Task: estimate the LAK result for double perovskite strontium copper tellurate.
Answer: maximum atom-resolved spin moment 0.711 μ_B
Measurements on Sr2CuTeO6 (I4/m) find an ordered moment of 0.69 μB (for Cu, at 1.5 K, by neutron diffraction).

Q: What does rev-vdW-DF2 give for SnGeO2 (space group P4/nmm) (+1.6% biaxial strain in the (001) plane, other dimensions held)?
A: The E_strained − E_unstrained is 4.338 meV/atom and the mean in-plane normal stress in the tension-positive convention is 2.929 GPa.

Q: What does PBEsol give for chromium disulfide (space group #227)?
A: The magnetic moment is 0.67 μ_B/atom.

Task: estimate the PBEsol+D3(BJ) result for B3 silver(I) bromide (under biaxial strain of +1% in the (001) plane).
Answer: reciprocal of the direction-averaged inverse hole effective mass 0.437 mₑ, E_strained − E_unstrained 0.020 meV/atom and mean in-plane normal stress in the tension-positive convention 0.033 GPa
Measurements on unstrained AgBr (Fm-3m) find a hole mass of 0.79 m_e (single crystal, polaron mass; one of two values from band anisotropy, cyclotron resonance).

Q: What does PBEsol give for B1 lanthanum bismuthide?
A: The elastic stiffness coefficient c44 is 16.19 GPa.

Q: What does PBE give for Cr₇W₆ (space group #166)?
A: The lattice constant a is 4.821 Å, the c lattice constant is 26.64 Å, the D_calc is 13.63 g/cm^3, the ⟨dNN⟩ is 2.530 Å, the shortest Cr nearest-neighbour distance is 2.393 Å and the distance from chromium to the furthest atom in its first coordination sphere is 2.869 Å.

Q: What does PBE give for TiSiC₂ (space group #186) (under uniaxial strain of -4.5% in the [11̄00] direction, other dimensions fixed)?
A: The reciprocal of the direction-averaged inverse hole effective mass is 0.455 mₑ, the E_strained − E_unstrained is 26.33 meV/atom and the uniaxial tensile stress (negative in compression) is -16.13 GPa.

Task: estimate the PBE result for a two-dimensional crystal of Ge₂MoCrTe₆.
Answer: ionization energy 5.04 eV

Q: What does AM05 give for GaAlBaO₃Br₂ (space group #190) (remark: doubtful: it includes the strain energy of another functional's geometry)?
A: The formation energy per atom is -2.08 eV per atom.

Task: estimate the r²SCAN result for Sn2Si5C2Ge5 (space group R3m).
Answer: density of states N(E) averaged over approximately EF ± 0.4 eV 0.093 states/eV per atom

Q: What does PET-OMat-S (machine-learned potential) give for Ir₆LaLuB₄ (space group #191) (ε_[0001] = +1.5%, uniaxial)?
A: The E_strained − E_unstrained is 1.509 meV/atom and the uniaxial tensile stress (negative in compression) is 2.420 GPa.

Task: estimate the PBEsol result for SnCuPd₂ (space group #187).
Answer: density of states N(E) averaged over approximately EF ± 0.2 eV 0.412 states/eV per atom and average Fermi velocity 6.178 10⁵ m/s